hybrid DFT (HSE06) gives a substitutional Cl impurity at the O site (site 2 of 2) in rhenium dioxide trifluoride (ReO2F3) (space group P2_1/c) (substitution level 1/16) (remark: doubtful) a calculated largest energy gap near the Fermi level of 2.621 eV. DFT-PBEsol gives a substitutional C impurity at the P site in IrPTe (space group P2_1/c) (substitution level 1/8) a calculated largest energy gap near the Fermi level of 0.445 eV and a calculated electronic gap between occupied and empty levels of 0.000 eV. Measurements on HfS2 (P-3m1) find a band gap of 1.99 eV (1T, CdI2-type, 300 K, optical absorption). HSE06+D3(BJ) predicts that CdI2-type hafnium disulphide has a calculated largest energy gap near the Fermi level of 1.579 eV and a calculated electronic gap between occupied and empty levels of 1.579 eV. Experiment gives WO3 (P21/c) a band gap of 2.8 eV (n-type). hybrid DFT (HSE06) gives a substitutional Ti impurity at the W site (site 2 of 2) in gamma-tungstic oxide (substitution level 1/8) (remark: doubtful) a calculated largest energy gap near the Fermi level of 1.900 eV. OFR2 predicts that a substitutional Nb impurity at the Mg site (3-fold site) in magnesium boron nitride (Mg3BN3) (space group P6_3/mmc) (substitution level 1/24) (remark: doubtful: the moment doesn't fit the electron count, so bands are partly filled on this k-mesh) has a calculated largest energy gap near the Fermi level of 1.056 eV and a calculated electronic gap between occupied and empty levels of 0.000 eV. In the lab, undoped MgTi2O5 (pseudobrookite, Cmcm) shows a band gap of 3.4 eV. DFT-PBEsol gives a substitutional Se impurity at the O site (next to 1 Mg and 3 Ti) in pseudobrookite-type magnesium dititanate (substitution level 1/30) a calculated largest energy gap near the Fermi level of 1.741 eV and a calculated electronic gap between occupied and empty levels of 1.741 eV. HISS predicts that Lu substituting for Ca in a sheet of CaFAt (1 in 8) has a calculated largest energy gap near the Fermi level of 3.421 eV, a calculated electronic gap between occupied and empty levels of 0.658 eV, a net magnetic moment of the simulation cell (spin only) of 1 Bohr magnetons and a largest local magnetic moment (spin contribution) of 0.299 Bohr magnetons. ωB97X predicts that MgCd4Zn3S8 (space group P3m1) has a calculated largest energy gap near the Fermi level of 7.191 eV and a calculated electronic gap between occupied and empty levels of 7.191 eV. evGW0@PBEsol gives a substitutional Ga impurity at the Al site in AlAgSSe (space group I2_12_12_1) (substitution level 1/8) a calculated largest energy gap near the Fermi level of 2.314 eV and a calculated electronic gap between occupied and empty levels of 2.314 eV. r2SCANh predicts that a neutral Al antisite on the Ga site in AlGaS3 (space group Pnma) (40 atoms per supercell) has a calculated largest energy gap near the Fermi level of 3.870 eV and a calculated electronic gap between occupied and empty levels of 3.870 eV. DFT-PBEsol predicts that KZrSe2F (space group P21/m) has a calculated largest energy gap near the Fermi level of 1.015 eV and a calculated electronic gap between occupied and empty levels of 1.015 eV. hybrid DFT (HSE06) predicts that a neutral vacancy on the Cl sublattice (site 6 of 8) in W6PCl17 (space group Imm2) (24 atoms per supercell) (remark: doubtful: the cells may be in different spin or electronic states, so their differences needn't come from the stated change) has a calculated largest energy gap near the Fermi level of 0.884 eV and a calculated electronic gap between occupied and empty levels of 0.884 eV. hybrid DFT (HSE06) predicts that Ta substituting for Nb in Ba4Nb2O9 (space group P63/m) (1 in 4) has a calculated largest energy gap near the Fermi level of 5.222 eV and a calculated electronic gap between occupied and empty levels of 5.222 eV. DFT (LDA) gives a substitutional W impurity at the Si site in tetragonal silicon disulfide (substitution level 1/8) a calculated largest energy gap near the Fermi level of 1.569 eV and a calculated electronic gap between occupied and empty levels of 0.178 eV. hybrid DFT (HSE06) predicts that a substitutional Pt impurity at the Au site in BiAuRb2 (space group Cmcm) (substitution level 1/8) has a calculated largest energy gap near the Fermi level of 0.520 eV, a calculated electronic gap between occupied and empty levels of 0.503 eV, a net magnetic moment of the simulation cell (spin only) of 1 Bohr magnetons and a largest local magnetic moment (spin contribution) of 0.296 Bohr magnetons. DFT (LDA) gives a neutral vacancy on the Ba sublattice in Ba2PI (space group R-3m) (28 atoms per supercell) a calculated largest energy gap near the Fermi level of 1.495 eV and a calculated electronic gap between occupied and empty levels of 0.189 eV.